Crystal	Space group	System	experiment	Method	Remark	Result
RbAlPH	P63mc	-	-	PET-OMat-S (machine-learned potential)	without LO-TO splitting	highest optical phonon frequency at Γ 1642 1/cm
MgZnPb₂Br₈	C2/m	-	-	r2SCAN+D3(BJ)	-	atomic volume 30.6 A^3/atom
K₃RbMg₄Bi₄	I4mm	-	-	PET-MAD-S 1.6 (machine-learned potential)	-	bulk modulus B 21 GPa
Al₂In₂NP₂As	Pm	-	-	TPSS	doubtful: it includes the strain energy of another functional's geometry	heat of formation -0.38 eV per atom
PbAg₂Se₂	P3̄m1	-	-	vdW-DF2	without LO-TO splitting	highest optical phonon frequency at Γ 138 1/cm
IrAl₅	Pmmm	+2.4% biaxial (010) strain at constant perpendicular cell length	-	r²SCAN	-	lowest zone-centre optic mode frequency (negative when imaginary) 105.2 1/cm
TaAu5	C2/m	-	-	r²SCAN	-	lowest zone-centre optic mode frequency (negative when imaginary) 33.47 1/cm
NbMo₂Si₆	C222	-	-	GGA-PBEsol	-	density of states within about 0.2 eV of the Fermi energy 0.281 states/eV per atom; arithmetic mean of the Voigt and Reuss shear moduli 160.1 GPa; E_VRH 382.6 GPa; Poisson's ratio (Hill) 0.195; speed of sound (longitudinal, polycrystalline) 8.284 km s⁻¹; aggregate shear-wave velocity V_S 5.101 km s⁻¹
karrooite (MgTi₂O₅)	Cmcm	-	-	PBEsol+DMFT	-	largest lasting magnetic moment of any d shell in the paramagnetic regime 0.027 μB; max. d-shell μ_inst 1.167 μB
TaNbW₈Mo₂	Cm	-	-	LDA	doubtful: it includes the strain energy of another functional's geometry	heat of formation -0.05 eV per atom
Mg2Y3Sc	P4/mmm	-1.5% uniaxial strain along [100]	-	r²SCAN	-	atomic volume 28.2 A^3/atom
MgCd7SSe7	P3m1	-	-	PET-OMAD-S (machine-learned potential)	without LO-TO splitting	highest optical phonon frequency at Γ 294 1/cm
Ba₂ZrGeO₆	Fm3̄m	-	-	GGA-PBEsol	-	density ρ 6.791 g cm⁻³; mean nearest-neighbour (NN) spacing 2.133 Å; unit cell dimension a 8.056 Å; Ge-site bond length averaged over the 6 nearest neighbours 1.934 Å
La₄Zn₄AsP₃	Imm2	-	-	GGA-PBEsol	-	atomic volume 20.5 A^3/atom
MgCd4SSe4	R3m	-	-	r²SCAN	-	atomic volume 27.6 A^3/atom
CaPd₂GeSi	I4mm	-	-	GGA-PBEsol	-	stiffness matrix element C33 171.5 GPa; stiffness matrix element C44 44.29 GPa; Drude ħω_p (rms average over x, y and z) 5.212 eV; free-carrier plasma energy in the ab plane 5.077 eV; Drude plasma energy ħω_p along the c axis 5.472 eV; direction-averaged ρλ 11.16 10⁻¹⁶ Ω m²
Ga₇P₅As₂	R3m	-	-	r²SCAN	-	density ρ 4.490 g cm⁻³; mean nearest-neighbour (NN) spacing 2.374 Å; unit cell dimension a 3.898 Å; unit-cell edge length c 66.84 Å; Ga-site bond length averaged over the 4 nearest neighbours 2.387 Å
Ga₂Al₂AsSb₃	R3m	-	-	MACE-MPA-0 (machine-learned potential)	without LO-TO splitting	highest optical phonon frequency at Γ 324 1/cm
Sr₂PtCu₃	R3̄m	-	-	WC	-	density of states within about 0.2 eV of the Fermi energy 0.517 states/eV per atom
Y₄Al₃GaO₁₂	P1̄	-	-	r²SCAN	-	lowest zone-centre optic mode frequency (negative when imaginary) 126.6 1/cm
GaAlB₂N₄	R3m	-1% isotropic strain within the (0001) plane	-	LAK	-	atomic volume 8.4 A^3/atom
Mg₂Hg₂S₃Te	Cmmm	-	-	HSE	without LO-TO splitting	highest optical phonon frequency at Γ 239 1/cm
Co₃Al	Fm3̄m	-	-	HSE	doubtful: the run may have ended in a false, metastable or unconverged electronic or spin state; without LO-TO splitting	highest optical phonon frequency at Γ 340 1/cm
WTaSi₂	P6̄m2	-	-	PET-OMAD-S (machine-learned potential)	without LO-TO splitting	highest optical phonon frequency at Γ 430 1/cm
In₂Al₃P₂As₃	R3m	-	-	GGA-PBEsol	-	hole effective mass m_h* harmonically averaged over directions 0.210 m0; arithmetic mean of the Voigt and Reuss shear moduli 35.66 GPa; E_VRH 91.39 GPa; stiffness matrix element C11 123.7 GPa; stiffness matrix element C12 45.55 GPa
Al₂InGa	P4/mmm	-	-	RPA@r2SCAN	-	heat of formation 0.11 eV per atom
CO₂	R3̄c	2 GPa	CO2 (Pa-3) at ambient pressure: volume = 14.82 Å³/atom (150 K, diffraction)	r2SCAN+rVV10	-	atomic volume 12.0 A^3/atom
La₂NiP₂	I4/mmm	-	-	HSE12	-	calculated bandgap energy 0.00 eV
HfZr₃Au₂	P4mm	-	-	r²SCAN	-	unit cell dimension a 3.281 Å; unit-cell edge length c 11.67 Å; density ρ 11.18 g cm⁻³; mean nearest-neighbour (NN) spacing 2.968 Å
CdTiTeO₆	P312	-	-	B3LYP	-	calculated minimum direct band gap 4.355 eV; arithmetic mean of the Voigt and Reuss shear moduli 47.08 GPa; E_VRH 124.7 GPa; stiffness matrix element C11 259.4 GPa; stiffness matrix element C12 133.4 GPa; stiffness matrix element C13 62.15 GPa
Co3Ga2Al	P4/mmm	-	-	r²SCAN	-	heat of formation -0.30 eV per atom
TaNiIr₂	I4̄m2	-	-	GGA-PBEsol	-	heat of formation -0.42 eV per atom